Computed values

KClO₃ in #115 by DD-RSH-CAM → theoretical band-gap energy 8.82 eV [experiment: KClO3 (P21/m): band gap = 8.0 eV (reflection and photoemission yield spectra)]
Ba₂PbWO₆ in #225 by HSE06 → theoretical band-gap energy 2.62 eV
PdScTe₃ in #99 by r2SCAN+rVV10 → theoretical band-gap energy 0.00 eV
Cs₂PbSn in #15 by HSE06 → theoretical band-gap energy 1.32 eV
Fe₃GaO₆ in #33 by r2SCAN+U → theoretical band-gap energy 2.50 eV
K3Mn5Al2Ti2O18 in P1 by HSE06 → theoretical band-gap energy 2.40 eV
Ni₂Pd₂Cu in #139 by r2SCAN → theoretical band-gap energy 0.00 eV
GdHfB₄ in #191 by r2SCAN → theoretical band-gap energy 0.00 eV
Fe₅Al₆Si₂ in #217 by r2SCAN → theoretical band-gap energy 0.00 eV
Ag3ScGeO5 in P-1 by r2SCAN → theoretical band-gap energy 1.10 eV
VO₂F in #1 by r2SCANh → theoretical band-gap energy 3.03 eV
Pr₅As₂O₁₀Cl in #12 by HSE06 (remark: 4f levels left out) → theoretical band-gap energy 4.45 eV
Zn₂SnO₃(CO₃) in #2 by r2SCAN+rVV10 → theoretical band-gap energy 1.81 eV
V2O5 in C2/c by HSE06 → theoretical band-gap energy 2.99 eV [experiment: V2O5 (Pmmn): band gap = 2.23 eV]
PtAgC in #143 by r2SCAN → theoretical band-gap energy 0.00 eV
Mn4CN in P4122 by r2SCAN+rVV10 → theoretical band-gap energy 0.00 eV